First-principles data

SSeTeZn3 (space group No. 8), -1.6% uniaxial strain along [010] by revPBE+D3(BJ) => V/N 23.4 Å3/atom
AlIn5P6 (space group No. 115), +2.4% uniaxial strain along [001] by PBE => V/N 25.6 Å3/atom
κ-Al2O3, +2.4% biaxial strain in the (010) plane by r2SCAN => V/N 9.2 Å3/atom [observed: unstrained Al2O3 (Pna21): volume = 9.03 Å³/atom (diffraction)]
FeMnPd6 (space group No. 123) by PBE => V/N 14.9 Å3/atom
beta-tridymite O2Si (space group No. 194), +1% biaxial strain in the (0001) plane by CHGNet 0.3.0 (machine-learned potential) => V/N 17.5 Å3/atom [observed: unstrained O2Si (P63/mmc): volume = 15.23 Å³/atom (diffraction)]
Cd2Se3Zn (space group No. 44) by PET-OMAD-S+D3(BJ) (machine-learned potential) => V/N 25.2 Å3/atom
Sc2Ni2SnS (space group R3m), +2% biaxial strain in the (0001) plane by PET-OMat-S (machine-learned potential) => V/N 18.1 Å3/atom
CFeMn2Zn (space group No. 123), -0.8% uniaxial strain along [001] by MACE-MPA-0 (machine-learned potential) => V/N 11.5 Å3/atom
AgLiNb2O6 (space group No. 146) by PBE => V/N 12.0 Å3/atom
O5Ta2 (space group No. 12), -0.8% uniaxial strain along [010] by PET-MAD-S 1.6 (machine-learned potential) => V/N 17.4 Å3/atom [observed: unstrained O5Ta2 (Pmmm): volume = 12.73 Å³/atom (diffraction)]
VTaO4 (space group P-4m2), at 2.5 GPa by PBEsol => V/N 9.7 Å3/atom
Cu2ZnSnS4 (space group I-42m) by LDA => V/N 19.0 Å3/atom [observed: Cu2ZnSnS4 (I-4): volume = 20.02 Å³/atom (293 K, diffraction)]